DFT results

Compound, Symmetry, Functional, Volume [Å³/atom], experimental value
tetragonal Ce1 N2 Np1 Te1, I4mm, DFT-r2SCAN, 20.2, -
orthorhombic Ag9 Au2 La3, Immm, DFT-r2SCAN, 22.1, -
orthorhombic C4H7AsO2S2, Fdd2, r2SCAN+rVV10, 10.4, "volume 10.78 Å³/atom (122 K, diffraction)"
monoclinic B2 Se6 Sr3, C2/c, r2SCAN+rVV10, 26.1, -
SrCaPd2Ga2, P-3m1, DFT-r2SCAN, 22.8, -
monoclinic P1 Pd3 Sr1, Cm, DFT-r2SCAN, 18.9, -
CsThBr5, C2/c, r2SCAN+rVV10, 38.3, -
monoclinic H5 Na1 O8 P2, P21/c, DFT-r2SCAN, 10.7, volume 10.79 Å³/atom (diffraction)
Y4NiTeSe2, P2/m, r2SCAN+rVV10, 24.9, -
monoclinic C13H9N5O5Zn, C2/c, r2SCAN+rVV10, 9.5, -
tetragonal Hf1 Ru3 Ti2, P4/mmm, DFT-r2SCAN, 15.2, -
orthorhombic Al1 In2 Pt3 Zr3, Amm2, DFT-r2SCAN, 19.0, -
monoclinic Na2Y(CO3)2(OH), C2/c, r2SCAN+rVV10, 11.2, -
monoclinic Ba1 Sr1, P21/m, DFT-r2SCAN, 61.0, -
monoclinic Ce1 I8 Pb1 Tl2, P2/m, r2SCAN+rVV10, 45.2, -
TaP2O7, Pa-3, DFT-r2SCAN, 14.6, -
PaTeI2, Cm, r2SCAN+rVV10, 39.1, -
monoclinic Cl5 Cs1 La1 Na1, C2/c, r2SCAN+rVV10, 35.0, -
orthorhombic H3 Ir1 Y1, Cmcm, DFT-r2SCAN, 10.1, -
monoclinic Bi1 In1 La4, C2/c, DFT-r2SCAN, 34.1, -
monoclinic Au2 Cu1 F12, C2/c, r2SCAN+U, 12.9, -
monoclinic Ag1 F9 K3 Na2, C2/m, DFT-r2SCAN, 15.3, -
monoclinic Eu2 H7 Rh1, C2/c, DFT-r2SCAN, 11.2, -
orthorhombic P3 Si1 Sn1, Pnma, DFT-r2SCAN, 21.3, -